Si3As4 (P6_3/m, hexagonal) was studied in GGA-PBE, where its volume equals 25.6 Å³ per atom.

Within GGA-PBEsol, potassium silver bromide (KAgBr2) (P-3m1, trigonal) (+0.75% biaxial strain in the (0001) plane) is found to have a volume of 28.3 Å³ per atom.

Within HSE06, indium gallium aluminum phosphide (InGaAl2P4) (P3m1, trigonal) is found to have a calculated bandgap of 1.96 eV.

Se (P3_121, trigonal) was studied in PBE+D3, where its calculated bandgap equals 0.65 eV. As measured, Se (hexagonal selenium, P3121) has a band gap of 1.8 eV (quoted experimental value).

An ultrathin sheet of indium sulfide (InS) was studied in GGA-PBEsol, where its IP equals 6.40 eV.

Within r²SCAN, RbZn2BO3H2 (R32) is found to have an enthalpy of formation of -1.47 eV per atom.

Within HSE06@PBE, PbHfSi2O8 (Imm2, orthorhombic) is found to have a calculated minimum direct energy gap of 3.177 eV.

Within GGA-PBEsol, ruthenium platinum nickel silicide (RuPtNiSi6) (Imm2, orthorhombic) is found to have a density of states within about 0.2 eV of the Fermi energy of 0.245 states/eV per atom.

Within GGA-PBEsol, HgGeSe2 (Pmn2_1, orthorhombic) (+1.2% biaxial strain in the (001) plane) is found to have a longest Se bond length in the first coordination shell of 3.114 Å and a perpendicular strain ε⊥ along the (001) normal of -0.487 %.

Within HSE06@PBE, cadmium zinc gallium oxide (CdZnGa4O8) (C2/m, monoclinic) (+1% biaxial strain in the (001) plane, other dimensions held) is found to have a calculated minimum direct energy gap of 2.219 eV.

barium lanthanum tantalum oxide (Ba2LaTaO6) (R-3, rhombohedral) was studied in GGA-PBEsol, where its enthalpy of formation equals -3.14 eV per atom.

Within SevenNet-l3i5 (machine-learned potential), Ca2ZnGe (Fmmm) is found to have a bulk modulus K of 39 GPa.

Ti2GeO6 (C222, orthorhombic) (+2.4% uniaxial strain along [100]) was studied in GW (G0W0 from PBE), where its calculated minimum direct energy gap equals 6.256 eV.

MnP-type NiGe (-1% uniaxial strain along [001]) was studied in LDA, where its density of states within about 0.2 eV of the Fermi energy equals 0.281 states/eV per atom, its elastic strain energy equals 0.505 meV/atom and its axial stress under uniaxial loading (tensile positive) equals -1.218 GPa.

TaNb4C5 (R-3m) was studied in GGA-PBE, where its volume equals 11.3 Å³ per atom.

beryllium cadmium zinc sulfide (BeCdZnS3) (P3m1, trigonal) was studied in GLLB-SC, where its calculated bandgap equals 3.15 eV.